First-principles data

Formula, Space group, System, experiment, Theory, Remark, Result
C49 TiSi2, Cmcm, -, -, r2SCAN, -, electronic density of states near the Fermi level (within about 0.4 eV) 0.257 states/eV per atom
cubic PdAs2, Pa-3, -, -, PET-MAD-S 1.6 (machine-learned potential), -, E_form -0.34 eV/atom
monoclinic TaNb2TiC4, P2/m, "neutral Ti vacancy defect (Vac(Ti)), 32-site supercell", -, PBEsol, -, electronic density of states near the Fermi level (within about 0.4 eV) 0.291 states/eV per atom
tetragonal WCuSr2O6, I4/m, -, "ordered moment = 0.57 μB (for Cu, 3 K, high-flux neutron powder diffraction)", TPSS, -, maximum local spin moment 0.643 μ_B
Sn2GeS3Se3, P31m, -, -, PBE+D3(BJ), doubtful, total (electronic + ionic) dielectric constant 20.0
NiSi3P4, I-42m, "In substituting for Si (site 2 of 2), 1 in 12", -, r2SCAN, -, lattice parameter along the a axis 5.176 angstrom; lattice constant c 10.56 angstrom; mean dopant-site bond length (CN = 4) 2.472 angstrom; volumetric strain based on volume per atom 2.409 %
rhombohedral AuMg5, R32, "(10-10) surface, 9.3 Å slab", -, LDA, doubtful: it includes the strain energy of another functional's geometry, surface formation energy 0.92 J/m2
trigonal ScGe2SbS5, P3m1, "2D sheet, layer number N = 1", -, optB88-vdW, doubtful, EA 5.54 eV